Calculated properties

Within PBE+D3(BJ), ordered CdI1.5Cl0.5 (R-3m, rhombohedral) is found to have an atomic volume of 33.5 Å³/atom. Within PET-OMat-S (machine-learned potential), TiNb2CN2 (I4mm, tetragonal) (+1.6% uniaxial strain along [001]) is found to have a total energy per atom referenced to zero strain of 3.824 meV/atom and a uniaxial stress (+ tensile, − compressive) of 6.936 GPa. Measurements on BiVO4 (Pbcn) find a volume of 13.44 Å³/atom (diffraction). BVO (Cmmm, orthorhombic) was studied in GGA-PBEsol, where its atomic volume equals 12.7 Å³/atom. Within GGA-PBEsol, ordered Sc0.625In0.25Ga0.125N (Cm, monoclinic) (+1.5% uniaxial strain along [100]) is found to have a computed minimum direct energy gap of 0.973 eV. ordered Ta0.4Nb0.6N (P-6m2, hexagonal) was studied in GGA-PBEsol, where its electronic density of states near the Fermi level (within about 0.2 eV) equals 0.078 states/eV per atom. Measurements on KCl (rock salt, Fm-3m) at ambient pressure find a band gap of 8.7 eV (mostly low-temperature values). potassium chloride (at 4 GPa) was studied in HSE06 hybrid DFT, where its computed band gap Eg equals 7.03 eV. tetragonal zirconium dioxide (-4.5% biaxial strain in the (100) plane) was studied in rigid-ion Morse (force field) (remark: doubtful), where its total energy per atom referenced to zero strain equals 89.98 meV/atom and its mean in-plane stress (negative in compression) equals -31.89 GPa. Within DFT-LDA, ZnIn2S2Se2 (Cmm2) is found to have a lowest q = 0 optical phonon frequency ν_opt (minus sign if imaginary) of 58.13 cm^-1.